1. Pd6PtZn2 (P42/mnm): DFT-r2SCAN volume 14.6 Å³/atom
2. Zr₁₃Co₂ (P1̄, #2): DFT-r2SCAN volume 21.7 Å³/atom
3. Pu(BF₄)₃ (P6₃/m, #176): r2SCAN+U volume 12.8 Å³/atom
4. C6H8IN3O2 (P-1): r2SCAN+rVV10 volume 10.5 Å³/atom; vs experiment: volume 11.45 Å³/atom (298 K, diffraction)
5. Li₃Pt₂P (I4₁/amd, #141): DFT-r2SCAN volume 12.7 Å³/atom
6. Ba₃Au₂As₄ (C2/m, #12): r2SCAN+rVV10 volume 27.8 Å³/atom
7. Sc₅HfAs₆ (C2/m, #12): DFT-r2SCAN volume 20.3 Å³/atom
8. ScCoPdGa (F4̄3m, #216): DFT-r2SCAN volume 14.9 Å³/atom
9. Au2Zn2Sb (I4/mmm): DFT-r2SCAN volume 18.8 Å³/atom
10. Yb₂FeSbO₇ (Imma, #74): r2SCAN+U volume 11.9 Å³/atom
11. PtCu₇ (Fm3̄m, #225): DFT-r2SCAN volume 12.0 Å³/atom
12. La₂TeO₆ (P2₁/c, #14): DFT-r2SCAN volume 15.4 Å³/atom